First-principles data

crystal & symmetry & system & functional & remark & net magnetization [μB per atom] & lab value \\
\hline
FeNaKF$_4$ & Fmm2 & - & r2SCAN & - & 0.00 & - \\
TiHf$_2$Se$_6$ & Immm & - & PBE & - & 0.07 & - \\
HfMnCsF$_7$ & Cmcm & - & PBE+U & - & 0.50 & - \\
Pb$_2$Zn$_2$Ru$_3$Fe & I4mm & - & LDA & - & 0.36 & - \\
CuCs$_2$F$_6$ & Fm-3m & -4.5% biaxial (001) strain at constant perpendicular cell length & PBEsol & - & 0.11 & - \\
MoVS$_3$Se & P3m1 & lattice fixed to that of NbMoS$_3$Se & LDA & - & 0.12 & - \\
HfNbV2O8 & C2/m & spins ferromagnetic & LDA & - & 0.25 & - \\
LuVO3 & Pm-3m & - & SCAN & doubtful & 0.40 & - \\
layered MnLi$_2$O$_3$ & C2/m & - & HSE06 & - & 0.00 & - \\
VTi$_3$O$_6$ & Pm & +2% uniaxial deformation along [010] & SCAN & - & 0.09 & - \\
Eu3Ag6Pb5 & Pmmn & - & PBE+U & - & 1.54 & - \\
FePd & Pm-3m & - & r2SCAN & not the ground state & 1.80 & Fe0.5Pd0.5 (alloy, Fm-3m): saturation moment per atom = 1.604 μB \\
NbFeBa$_2$O$_6$ & P4/mmm & P4/mmm ordered phase, 33% dissimilar pairs & PBEsol & not the ground state & 0.39 & - \\
Sn$_2$Au$_3$Co$_3$ & P-6m2 & (0001) biaxial strain, ε = +1.5% & PW91 & - & 0.42 & - \\
FeCoPtNi & Pmmm & - & LDA & - & 1.32 & Fe0.25Co0.25Ni0.25Pt0.25 (alloy, Fm-3m): saturation moment per atom = 1.456 μB (50 K, isothermal magnetization curve) \\
ordered CuCrP$_{0.5}$As$_{0.5}$ & P4mm & - & rev-vdW-DF2 & - & 0.03 & - \\
Ni$_2$AuLi$_3$O$_4$ & Fddd & - & r2SCAN & - & 0.00 & - \\
Ni & - & - & PBE & - & 0.60 & saturation moment per atom = 0.6 μB (fcc) \\
CoF2 & P42/mnm & -3.6% biaxial strain in the (001) plane, other dimensions held & PBE+U & - & 0.00 & - \\
CuNiMnO4 & Cmcm & - & r2SCAN & - & 0.57 & - \\
HgMn$_4$O$_8$ & C2/m & - & RPBE & - & 0.00 & - \\
Co$_3$CdO$_4$ & P3m1 & - & r2SCAN & - & 1.13 & - \\
PbCdMnFe & P4mm & - & WC & - & 1.49 & - \\
AgCoCa$_2$ & P4/mmm & - & optB88-vdW & - & 0.15 & - \\
CrGeTe$_3$ & - & nanosheet, ε$_{biax}$ = +2.4% in plane & HSEsol & - & 0.60 & - \\
Co$_8$GeN & P-42m & - & LDA & - & 0.90 & - \\
ordered Hf$_{0.5}$Zr$_{0.5}$MoO$_4$ & C222 & - & HSE06 & - & 0.33 & - \\
eta-carbide Co$_2$Mo$_4$C & - & - & PBE & - & 0.10 & - \\
Sb$_2$TiScO$_6$ & Pmm2 & - & PBE & - & 0.04 & - \\
Cr3NiSb4 & P-3m1 & - & r2SCAN & - & 1.30 & - \\
InVCSn & P3m1 & pressurized to 1.5 GPa & PBEsol & - & 0.07 & - \\
MoVSe$_2$Te$_2$ & P3m1 & - & rev-vdW-DF2 & - & 0.13 & - \\